Simulation summary

crystal; symmetry; case; experiment; method; theoretical bandgap energy [eV]
α-BeO; -; +3% [0001] uniaxial strain; unstrained BeO (wurtzite, P63mc): band gap 10.6 eV; GW (G0W0 from PBE); 9.98
GaBO2S; #46; -; -; GW (G0W0 from PBEsol); 3.22
molybdenum rhenium sulfide Mo3ReS8; #25; +1% [010] uniaxial strain; -; optB88-vdW; 0.00
P-AuBr; -; +2% [100] uniaxial strain; -; PBE+D3; 1.54
σ-Ta2Al; P42/mnm; +0.5% uniaxial strain along [110]; unstrained Ta2Al (P42/mnm): band gap 0 eV (metallic, no gap); DFT-PBEsol; 0.00
Rb2PbO2; P212121; -; -; HSE06@PBE; 3.47
NaLiMg2F6; Amm2; at 5 GPa; -; HSE06@PBE; 9.85
CoNiB2; P21/m; -; -; DFT-PBEsol; 0.00
wurtzite GaN; P63mc; -; band gap 3.4 eV (wurtzite, at Γ); HSE06@PBE; 3.20
rock-salt PbTe; Fm-3m; -; band gap 0.31 eV (direct); GLLB-SC; 1.33
tungsten molybdenum oxide W3MoO12; #107; under 6 GPa pressure; -; DFT-PBEsol; 0.36
strontium calcium hafnium oxide SrCaHf2O6; #123; under 4 GPa pressure; -; DFT (LDA); 3.65
Ti3P2Se3; P-62m; -; -; DFT (LDA); 0.00
Ga2Al2GeO8; #12; [010] axis strained by +1%, remaining dimensions unchanged; -; HSE06@PBE; 4.76
cadmium zinc chloride CdZnCl4; -; isolated sheet; -; hybrid DFT (HSE06); 5.72
tungsten molybdenum sulfide W2MoS6; -; isolated sheet, under an in-plane biaxial strain of -0.5%; -; GFN1-xTB (tight binding); 1.94
ilmenite-type MgSnO3; R-3; -; MgSnO3 (phase not stated): optical gap 3.38 eV (film, direct allowed, spray-deposited from 1:1 Mg:Sn solution, annealed at 500 C, Tauc plot); PBEsol0; 5.08
Ta3BC2; #139; under 16 GPa pressure; -; TPSS; 0.00
hexagonal LiO; -; [11-20] axis strained by +1%, remaining dimensions unchanged; unstrained LiO (P63/mmc): optical gap 3.0 eV (powder, 295 K, UV/Vis diffuse reflectance); DFT (r2SCAN); 2.71
lead tin titanium oxide Pb2SnTiO6; #99; -; -; DFT (r2SCAN); 1.55
SnSb2Te4; -; isolated sheet; -; HSE06@PBE; 0.76
silver thallium telluride AgTlTe; #62; -; -; rev-vdW-DF2; 0.51
Pb2HfTiO6; P4mm; -; -; GW (G0W0 from PBE); 2.84
ruthenium niobium nitride RuNbN2; #123; -; -; DFT-PBEsol; 0.00